Calculations on Al<sub>2</sub>GaSb<sub>3</sub> (space group P3m1) (under biaxial strain of +1.6% in the (10-10) plane) with HSE03 yield a calculated bandgap of 0.93 eV. With GGA-PBEsol, we obtain for a sheet of MoReSe4 (+2% biaxial strain in its plane) a calculated bandgap of 0.00 eV. With DFT-LDA, we obtain for NaC (space group I4<sub>1</sub>/acd) a calculated bandgap of 3.21 eV. Calculations on Ni<sub>4</sub>YGd<sub>3</sub>Sb<sub>4</sub> (space group P-43m) (at 12 GPa) with r²SCAN yield a calculated bandgap of 0.34 eV. Calculations on WGeSiO<sub>6</sub> (space group P2) with rev-vdW-DF2 yield a calculated bandgap of 2.79 eV. With HSE06@PBE, we obtain for HfPbLi<sub>2</sub>Se<sub>4</sub> (space group Pmm2) (at 3 GPa) a calculated bandgap of 0.83 eV. Calculations on Ga<sub>2</sub>InScSe<sub>6</sub> (space group P-3m1) with GGA-PBEsol yield a calculated bandgap of 0.00 eV. Calculations on CsNbWO6 (space group Imma) (+3% biaxial strain in the (100) plane) with r²SCAN yield a calculated bandgap of 3.01 eV. Experimentally, unstrained CsNbWO6 (alloy, Fd-3m) has a band gap of 3.5 eV (diffuse reflectance). With HSE, we obtain for a free-standing 2D crystal of Sn<sub>3</sub>BaO<sub>4</sub> (cell parameters taken from PbSn<sub>3</sub>O<sub>4</sub>) a calculated bandgap of 2.33 eV. Calculations on rutile TiO<sub>2</sub> with HSE yield a calculated bandgap of 3.26 eV. Measurements on TiO2 (P42/mnm) find a band gap of 3.0 eV (rutile, direct). Calculations on YScB2O6 (space group R-3) (+3% biaxial strain in the (0001) plane) with GGA-PBE yield a calculated bandgap of 4.32 eV. Calculations on Al<sub>2</sub>CoRu (space group P4/mmm) (strained +4.5% in shear between [110] and [001]) with r²SCAN yield a calculated bandgap of 0.00 eV. Calculations on a sheet of Sn2ZrTiS8 with GGA-PBE yield a calculated bandgap of 0.20 eV. With HSE06@PBE, we obtain for Ta<sub>2</sub>LuLaO<sub>8</sub> (space group C2) (under biaxial strain of -1.2% in the (100) plane) a calculated bandgap of 5.87 eV. Calculations on Ba2SrSi6 (space group P-3m1) with r²SCAN yield a calculated bandgap of 0.00 eV. With PBE0, we obtain for anatase-type ZrO<sub>2</sub> a calculated bandgap of 6.35 eV. Experiment gives ZrO2 (phase not stated) a band gap of 5.8 eV. Calculations on Ir3NiGeSi3 (space group Pm) with optB88-vdW yield a calculated bandgap of 0.00 eV. With HSE03, we obtain for Ti<sub>2</sub>ThO<sub>6</sub> (space group C2/m) a calculated bandgap of 4.42 eV. Calculations on cubic perovskite ZrBaO<sub>3</sub> (under uniaxial strain of +1.5% in the [001] direction) with GW (G0W0 from PBEsol) yield a calculated bandgap of 4.66 eV. In experiments on unstrained ZrBaO3 (perovskite, Pm-3m), the band gap is 5.0 eV (powder, optical spectroscopy). Calculations on Ag3VO4 (space group I-42m) with r2SCAN+D3(BJ)-ATM yield a calculated bandgap of 0.86 eV. Calculations on Sn<sub>2</sub>GeSeTe<sub>2</sub> (space group P3m1) with PBEsol0 (remark: doubtful: the step to a band edge, which was taken from another method's bands, may not hold here) yield a calculated bandgap of 0.76 eV. Calculations on rutile WO2 (space group P42/mnm) (-0.8% biaxial strain in the (001) plane) with GGA-PBE yield a calculated bandgap of 0.00 eV. Calculations on NaLi2S3 (space group Amm2) with DFT-LDA yield a calculated bandgap of 0.00 eV. Calculations on NbZrSr<sub>2</sub>O<sub>6</sub> (space group I4/m) with SCAN yield a calculated bandgap of 0.00 eV. Calculations on LiNbO3-type TiFeO<sub>3</sub> (cell parameters taken from MnTiO<sub>3</sub>) with GGA-PBEsol yield a calculated bandgap of 0.00 eV. With HSE, we obtain for FeSbI (space group Pmn21) a calculated bandgap of 0.98 eV. Calculations on CdZnSn2O6 (space group R3) with HSE06@PBE yield a calculated bandgap of 2.93 eV. Calculations on CaCdSSe (space group Pmm2) with HSE yield a calculated bandgap of 2.68 eV. Calculations on In<sub>2</sub>Cu (space group P-3m1) (at 4 GPa) with RPBE yield a calculated bandgap of 0.00 eV. With HSE, we obtain for ordered Cd<sub>0.5</sub>Zn<sub>0.5</sub>Se<sub>0.5</sub>Te<sub>0.5</sub> (space group P3m1) (under biaxial strain of +0.75% in the (11-20) plane) a calculated bandgap of 1.47 eV. With PBE+D3, we obtain for trigonal Se (under biaxial strain of -3.6% in the (10-10) plane) a calculated bandgap of 0.50 eV. In experiments on unstrained Se (hexagonal selenium, P3121), the band gap is 1.8 eV (quoted experimental value). With GGA-PBEsol, we obtain for NbP (space group Pnma) (+3.6% biaxial strain in the (100) plane) a calculated bandgap of 0.00 eV. In experiments on unstrained NbP (I41md), the band gap is 0 eV (a metal, no gap).